With HSE06, we obtain for F5Sn2Tl in No. 11 a calculated min. direct gap of 4.20 eV.
With HSE06, we obtain for NOV in No. 129 a calculated min. direct gap of 0.81 eV.
Calculations on ClMoNa3O4 in No. 129 with r2SCAN+U yield a calculated min. direct gap of 4.86 eV.
Calculations on Br6CdRb2 in No. 14 with HSE06 yield a calculated min. direct gap of 2.75 eV.
With HSE06, we obtain for Br4KLu in No. 13 a calculated min. direct gap of 5.75 eV.
With HSE06+D3, we obtain for hafnium(II) chloride (HfCl2) in No. 166 a calculated min. direct gap of 2.28 eV, a crystal density of 6.91 g cm⁻³ and an energy relative to competing phases of 4 meV/atom.
Calculations on tetragonal cesium hydrogen fluoride with HSE06 yield a calculated min. direct gap of 8.67 eV.
Calculations on GaInS4Zn in No. 82 with HSE06 yield a calculated min. direct gap of 3.02 eV.
Calculations on Bi2KLiO6 in No. 146 with HSE06+D3 yield a calculated min. direct gap of 1.15 eV, a crystal density of 7.21 g cm⁻³ and an energy relative to competing phases of 115 meV/atom.
With HSE06, we obtain for Cl6LiRb2Tl in No. 225 a calculated min. direct gap of 2.93 eV.
With HSE06, we obtain for Cl2PdS6 in No. 14 a calculated min. direct gap of 2.99 eV.
With HSE06, we obtain for K2PtI6 in P21/c a calculated min. direct gap of 1.62 eV. In experiments on K2PtI6 (P4/mnc), the band gap is 1.36 eV (powder).